DFT (r2SCAN) gives Cd2Sn2As2BiSb in C2 (pressurized to 0.5 GPa) an a-axis length of 14.16 Å, a lattice constant b of 6.275 Å, a cell length c of 6.436 Å, a density of 6.146 g/cc, an average nearest-neighbor distance of 2.701 Å and a minimum first-shell coordination distance d_min of Sn of 2.660 Å. rVV10 predicts that GaCl in Cmcm (uniaxial [001] strain of -0.8%) has an a-axis length of 3.771 Å, a cell length c of 4.746 Å, a density of 3.382 g/cc, an average nearest-neighbor distance of 2.459 Å, a minimum first-shell coordination distance d_min of Cl of 2.459 Å and a maximum first-shell bond length around chlorine of 2.459 Å. DFT-PBEsol gives Sr2PdGa3 in P-6m2 an a-axis length of 4.313 Å, a cell length c of 9.096 Å, a density of 5.561 g/cc, an average nearest-neighbor distance of 2.769 Å and a Ga–neighbour distance averaged over the 3 closest atoms of 2.490 Å. DFT (r2SCAN) predicts that LuYBi2 in C2/m has an a-axis length of 7.669 Å, a lattice constant b of 4.426 Å, a cell length c of 7.673 Å, a density of 9.220 g/cc, an average nearest-neighbor distance of 3.119 Å and a Lu–neighbour distance averaged over the 6 closest atoms of 3.107 Å. DFT (r2SCAN) predicts that Ba2BiTaO6 in R-3 has an a-axis length of 6.094 Å, a cell length c of 14.72 Å, a density of 8.005 g/cc, an average nearest-neighbor distance of 2.177 Å and a Ba–neighbour distance averaged over the 3 closest atoms of 2.728 Å. DFT (r2SCAN) predicts that NbCoMo4 in Cmm2 (+2.4% biaxial strain parallel to (001)) has an a-axis length of 3.315 Å, a lattice constant b of 4.421 Å, a cell length c of 12.63 Å, a density of 9.614 g/cc, an average nearest-neighbor distance of 2.608 Å and a minimum first-shell coordination distance d_min of Co of 2.464 Å. DFT (r2SCAN) gives MgCdSeTe in R3m an a-axis length of 4.429 Å, a cell length c of 21.75 Å, a density of 4.627 g/cc, an average nearest-neighbor distance of 2.685 Å and a Mg–neighbour distance averaged over the 4 closest atoms of 2.685 Å. DFT (r2SCAN) predicts that BaLaPd2P2 in P-3m1 (pressurized to 3 GPa) has an a-axis length of 4.210 Å, a cell length c of 8.617 Å, a density of 6.918 g/cc, an average nearest-neighbor distance of 2.696 Å, a minimum first-shell coordination distance d_min of Ba of 3.327 Å and a maximum first-shell bond length around barium of 3.379 Å. DFT (r2SCAN) gives NbRhBi in F-43m an a-axis length of 6.310 Å, a density of 10.70 g/cc, an average nearest-neighbor distance of 2.732 Å and a Bi–neighbour distance averaged over the 4 closest atoms of 2.732 Å. DFT (r2SCAN) predicts that Cs2HgGeSe4 in I-42m has an a-axis length of 8.634 Å, a cell length c of 7.130 Å, a density of 5.342 g/cc, an average nearest-neighbor distance of 2.728 Å, a minimum first-shell coordination distance d_min of Hg of 2.739 Å and a maximum first-shell bond length around mercury of 2.739 Å. DFT-PBEsol gives L12 Pd3Sn an a-axis length of 3.975 Å, a density of 11.58 g/cc, an average nearest-neighbor distance of 2.811 Å and a Sn–neighbour distance averaged over the 12 closest atoms of 2.811 Å. Experiment gives Pd3Sn (Pm-3m) a = 3.978 Å (ordered Cu3Au type). DFT (r2SCAN) gives NaLi2BiI6 in R3 an a-axis length of 7.689 Å, a cell length c of 21.16 Å, a density of 4.631 g/cc, an average nearest-neighbor distance of 3.008 Å, a minimum first-shell coordination distance d_min of I of 2.963 Å and a maximum first-shell bond length around iodine of 3.259 Å. DFT (r2SCAN) predicts that Zr2VN3 in C2/m has an a-axis length of 5.522 Å, a lattice constant b of 9.433 Å, a cell length c of 3.208 Å, a density of 6.724 g/cc, an average nearest-neighbor distance of 2.228 Å and a V–neighbour distance averaged over the 6 closest atoms of 2.237 Å. DFT (r2SCAN) predicts that CaLaZn in Cm has an a-axis length of 5.178 Å, a lattice constant b of 5.177 Å, a cell length c of 7.332 Å, a density of 4.413 g/cc, an average nearest-neighbor distance of 3.169 Å and a La–neighbour distance averaged over the 4 closest atoms of 3.184 Å. DFT (r2SCAN) gives RhCu2Al3 in P-3m1 an a-axis length of 4.185 Å, a cell length c of 5.159 Å, a density of 6.599 g/cc and an average nearest-neighbor distance of 2.550 Å. DFT-PBEsol predicts that Pb5Se7 in C2/m (remark: doubtful) has an a-axis length of 12.48 Å and a cell length c of 13.33 Å. DFT (r2SCAN) gives Mg3ZnO4 in P4/mmm an a-axis length of 2.984 Å, a cell length c of 8.430 Å, a density of 4.476 g/cc, an average nearest-neighbor distance of 2.098 Å, a minimum first-shell coordination distance d_min of O of 2.082 Å and a maximum first-shell bond length around oxygen of 2.133 Å. DFT (r2SCAN) gives TiIrGe in P-6m2 an a-axis length of 4.254 Å, a cell length c of 2.865 Å, a density of 11.57 g/cc and an average nearest-neighbor distance of 2.585 Å. DFT (r2SCAN) gives TiPd3Au2 in Cmmm an a-axis length of 4.023 Å, a lattice constant b of 12.13 Å, a cell length c of 3.860 Å, a density of 13.42 g/cc and an average nearest-neighbor distance of 2.743 Å. DFT (r2SCAN) predicts that CuAl2-type Ta2Ni in I4/mcm has an a-axis length of 6.189 Å, a cell length c of 4.841 Å, a density of 15.07 g/cc, an average nearest-neighbor distance of 2.556 Å and a Ta–neighbour distance averaged over the 15 closest atoms of 2.982 Å. In the lab, it shows a = 6.197, c = 4.86 Å (diffraction). DFT (r2SCAN) gives Ti2W2C3 in Imm2 an a-axis length of 4.273 Å, a lattice constant b of 4.311 Å, a cell length c of 8.614 Å, a density of 10.45 g/cc and an average nearest-neighbor distance of 2.095 Å. hybrid DFT (HSE06) predicts that CdZn2STe2 in I-4m2 (uniaxial [001] strain of +3%) has an a-axis length of 4.224 Å, a cell length c of 18.72 Å, a density of 5.274 g/cc, an average nearest-neighbor distance of 2.574 Å, a minimum first-shell coordination distance d_min of Cd of 2.805 Å and a maximum first-shell bond length around cadmium of 2.805 Å. DFT (r2SCAN) gives Ge5SSe2Te2 in R3m (-1% biaxial strain parallel to (0001)) an a-axis length of 3.964 Å, a cell length c of 54.57 Å, a density of 5.424 g/cc, an average nearest-neighbor distance of 2.667 Å, a minimum first-shell coordination distance d_min of Te of 2.754 Å and a maximum first-shell bond length around tellurium of 3.323 Å. DFT (r2SCAN) gives SnGe2Si5 in P-42m an a-axis length of 5.637 Å, a cell length c of 5.630 Å, a density of 3.753 g/cc, an average nearest-neighbor distance of 2.413 Å, a minimum first-shell coordination distance d_min of Sn of 2.535 Å and a maximum first-shell bond length around tin of 2.535 Å. DFT (r2SCAN) predicts that LiAuH2 in R-3m (-1.5% uniaxial strain along [0001]) has an a-axis length of 3.217 Å, a cell length c of 14.09 Å, a density of 8.126 g/cc, an average nearest-neighbor distance of 1.727 Å, a minimum first-shell coordination distance d_min of H of 1.641 Å and a maximum first-shell bond length around hydrogen of 1.641 Å. hybrid DFT (HSE06) gives In5Al2P4As3 in R3m (+0.8% biaxial strain parallel to (0001)) an a-axis length of 4.179 Å, a cell length c of 70.93 Å, a density of 4.535 g/cc, an average nearest-neighbor distance of 2.512 Å, a minimum first-shell coordination distance d_min of As of 2.449 Å and a maximum first-shell bond length around arsenic of 2.646 Å. hybrid DFT (HSE06) gives In2Ga2AsSbP2 in Pm (pressurized to 1 GPa) an a-axis length of 6.784 Å, a lattice constant b of 4.149 Å, a cell length c of 7.182 Å, a density of 5.156 g/cc, an average nearest-neighbor distance of 2.454 Å and a minimum first-shell coordination distance d_min of Ga of 2.344 Å. DFT (r2SCAN) gives Al3PAs2 in P63mc an a-axis length of 3.956 Å, a cell length c of 19.52 Å, a density of 3.285 g/cc, an average nearest-neighbor distance of 2.413 Å, a minimum first-shell coordination distance d_min of As of 2.437 Å and a maximum first-shell bond length around arsenic of 2.465 Å. DFT (r2SCAN) gives In2Si2O7 in C2/m (-2.4% uniaxial strain along [010]) an a-axis length of 6.676 Å, a lattice constant b of 8.427 Å, a cell length c of 4.754 Å, a density of 5.056 g/cc, an average nearest-neighbor distance of 1.713 Å and a minimum first-shell coordination distance d_min of In of 2.112 Å. Experimentally, In2Si2O7 (C2/m) has a = 6.626, b = 8.604, c = 4.707 Å (single crystal, 300 K, single-crystal X-ray diffraction, on the paper's own axes). Experimentally, unstrained In2Si2O7 (C2/m) has a density of 5112 kg/m³. DFT (r2SCAN) predicts that Zr6CoIn2 in P-62m has an a-axis length of 8.096 Å, a cell length c of 3.411 Å, a density of 7.168 g/cc and an average nearest-neighbor distance of 2.829 Å. hybrid DFT (HSE06) gives Cu2CdSiSSe3 in Cm (uniaxial [100] strain of +1.6%) an a-axis length of 8.139 Å, a lattice constant b of 8.050 Å, a cell length c of 6.700 Å, a density of 5.070 g/cc, an average nearest-neighbor distance of 2.303 Å and a minimum first-shell coordination distance d_min of Cd of 2.608 Å. DFT (r2SCAN) predicts that RbScTe2 in P63/mmc (+1.6% biaxial strain parallel to (0001)) has an a-axis length of 4.396 Å, a cell length c of 16.75 Å, a density of 4.569 g/cc, an average nearest-neighbor distance of 3.152 Å, a minimum first-shell coordination distance d_min of Sc of 2.990 Å and a maximum first-shell bond length around scandium of 2.990 Å.